DFT results

r2SCAN run on Au₅Nb (space group Cmmm, No. 65), -1.6% strain applied along the [001] axis finished: DOS within ~0.2 eV of EF = 0.775 states/eV per atom, strain energy = 0.432 meV per atom, axial stress under uniaxial loading (tensile positive) = -0.702 GPa
PBEsol run on SnAg₇ (space group Fm-3m, No. 225), +1.5% biaxial strain parallel to (111) finished: DOS within ~0.2 eV of EF = 0.260 states/eV per atom, strain energy = 4.577 meV per atom, mean biaxial stress (tension positive) = 2.701 GPa
SCAN+rVV10 run on AlInYLa (space group F-43m, No. 216), using the LaYInZn cell parameters finished: DOS within ~0.2 eV of EF = 0.423 states/eV per atom, average Fermi velocity = 5.270 10⁵ m/s
PBEsol run on InNi₂Pd (space group P4/mmm, No. 123) finished: DOS within ~0.2 eV of EF = 1.000 states/eV per atom, average Fermi velocity = 2.521 10⁵ m/s, electron spin polarization in an energy window around EF = -44.67 %, Voigt–Reuss–Hill shear modulus = 65.27 GPa, Young's modulus E in the Hill approximation = 174.1 GPa, elastic modulus C11 = 232.5 GPa
rSCAN run on TiP-type zirconium monoarsenide, strained +1.8% in shear between [11-20] and [0001] finished: DOS within ~0.2 eV of EF = 0.319 states/eV per atom, strain energy = 2.375 meV per atom, tangential stress = 2.068 GPa
r2SCAN run on Ni (nickel) (space group Pm-3n, No. 223) finished: DOS within ~0.2 eV of EF = 1.955 states/eV per atom, electron spin polarization in an energy window around EF = -85.87 %, maximum spin magnetic moment on a single atom = 0.759 Bohr magnetons; vs lab value: Ni (Fm-3m): ordered moment = 0.6 μB (for Ni, reduced to saturation at 0 K)
HSE12 run on PdAgAu₆ (space group Cmmm, No. 65), using the Au₆LiAg cell parameters finished: DOS within ~0.2 eV of EF = 0.248 states/eV per atom
r2SCAN+SOC run on Zr₃MgN (space group Pmmm, No. 47), -3.6% biaxial strain parallel to (100) finished: DOS within ~0.2 eV of EF = 0.484 states/eV per atom, strain energy = 41.78 meV per atom, mean biaxial stress (tension positive) = -10.34 GPa
HSE06 run on AuZr (space group Pmma, No. 51) finished: DOS within ~0.2 eV of EF = 0.657 states/eV per atom, average Fermi velocity = 4.738 10⁵ m/s
r2SCAN+rVV10 run on Ta2TiC3 (space group I4/mmm) finished: DOS within ~0.2 eV of EF = 0.303 states/eV per atom
TM run on AlGaNAs (space group P3m1, No. 156) finished: DOS within ~0.2 eV of EF = 0.140 states/eV per atom
LAK run on YRh2NiB (space group P4/mmm), -1% uniaxial strain along [100] finished: DOS within ~0.2 eV of EF = 0.063 states/eV per atom
HSE06 run on AgBa₂ (space group R-3m, No. 166) finished: DOS within ~0.2 eV of EF = 0.953 states/eV per atom, average Fermi velocity = 3.889 10⁵ m/s
optB88-vdW run on CuBa₂O₂F₂ (space group I4/mmm, No. 139), strained +1.8% in shear between [110] and [001] finished: DOS within ~0.2 eV of EF = 0.107 states/eV per atom
PBEsol run on Pd₃Sc₂Mg (space group P4/mmm, No. 123), +1.2% strain applied along the [110] axis (remark: doubtful) finished: DOS within ~0.2 eV of EF = 0.493 states/eV per atom
LDA run on Mg₂BaLi₂Si₂ (space group R-3m, No. 166) finished: DOS within ~0.2 eV of EF = 0.143 states/eV per atom
HSE06 run on Zn₂Sc₂Ba (space group Cmmm, No. 65) finished: DOS within ~0.2 eV of EF = 0.910 states/eV per atom
PBEsol run on AlZn₂Pd₃ (space group Cmmm, No. 65), using the Cu₃Zn₂Al cell parameters finished: DOS within ~0.2 eV of EF = 0.370 states/eV per atom
PBEsol run on Cu2IrAg (space group Pmmm), on the lattice of Ru2IrAg finished: DOS within ~0.2 eV of EF = 0.883 states/eV per atom, average Fermi velocity = 3.535 10⁵ m/s, direction-averaged Drude plasma frequency = 5.360 eV, ρ × λ (directional average) = 7.977 10⁻¹⁶ Ω m²
r2SCAN+D3(BJ)-ATM run on Nb₄CN (space group Cmmm, No. 65) finished: DOS within ~0.2 eV of EF = 0.620 states/eV per atom
LDA run on La4Au3Li (space group P4/mmm) finished: DOS within ~0.2 eV of EF = 0.978 states/eV per atom
PBEsol run on Cu₃Ba (space group R-3m, No. 166) finished: DOS within ~0.2 eV of EF = 0.475 states/eV per atom, direction-averaged Drude plasma frequency = 4.119 eV, ab-plane unscreened plasma frequency = 4.704 eV, c-axis Drude plasma frequency = 2.579 eV, ρ × λ (directional average) = 17.20 10⁻¹⁶ Ω m², resistivity–mean free path product in the basal plane = 14.25 10⁻¹⁶ Ω m²
HSE06 run on GaLi₂ (space group Cmcm, No. 63), +1% strain applied along the [010] axis finished: DOS within ~0.2 eV of EF = 0.197 states/eV per atom, strain energy = 0.250 meV per atom, axial stress under uniaxial loading (tensile positive) = 0.433 GPa
LDA run on LaPdMnGe2 (space group I-4m2), +2% biaxial strain in the (110) plane, other dimensions held finished: DOS within ~0.2 eV of EF = 0.564 states/eV per atom, electron spin polarization in an energy window around EF = -4.38 %, maximum spin magnetic moment on a single atom = 3.401 Bohr magnetons